Ti2CrCN2 (space group Fmm2), at 8 GPa
functional: hybrid DFT (HSE06)
volume: 9.1 Å³/atom

Ce2S2Cl5 (space group Cmmm, No. 65)
functional: DFT-PBEsol
volume: 33.6 Å³/atom

Ba4SnGeBi4 (space group Cm, No. 8), +1.2% biaxial strain in the (010) plane
functional: PET-OMat-S (machine-learned potential)
energy relative to the unstrained cell: 1.565 meV/atom
mean in-plane stress, positive in tension: 0.518 GPa

V3ZrS8 (space group R-3m, No. 166), on the lattice of Hf3ZrS8
functional: HSE06+D3(BJ)
magnetic moment: 0.25 μB/atom

NOCl (space group Pnma)
functional: DSH
theoretical band gap: 3.18 eV

Al2Ga4SbPAs4 (space group Cm, No. 8)
functional: DFT-PBEsol
electron effective mass: 0.06 m_e

CrW3C2N2 (space group P-6m2, No. 187)
functional: vdW-DF-cx
density of states within about 0.2 eV of the Fermi level: 0.356 states/eV per atom

CoPt5 (space group Cmmm, No. 65)
functional: DFT-PBEsol
density of states within about 0.2 eV of the Fermi level: 1.324 states/eV per atom
spin polarisation near the Fermi level: -31.13 %
largest spin moment on one atom: 2.027 μB
magnetocrystalline anisotropy (positive for an easy axis): 0.333 meV/atom
magnetocrystalline anisotropy per volume (positive for an easy axis): 3.709 MJ/m³
orbital moment of the most magnetic element: 0.008 μB

Li2SnF6 (space group P321, No. 150)
functional: DFT-PBEsol
formation energy: -2.74 eV/atom

PtCuAl6 (space group P4/mmm, No. 123), at 6 GPa
functional: PET-OMat-S (machine-learned potential)
volume: 14.4 Å³/atom

BaZnO2 (space group P3121, No. 152), +1% uniaxial strain along [0001]
functional: DFT (r2SCAN)
volume: 16.9 Å³/atom
expt.: unstrained BaZnO2 (P3121): volume = 16.84 Å³/atom (diffraction)

Mg2HfAu2Ga2 (space group R-3m, No. 166)
functional: PET-OMat-S (machine-learned potential)
remark: without LO-TO splitting
highest zone-center phonon: 266 cm-1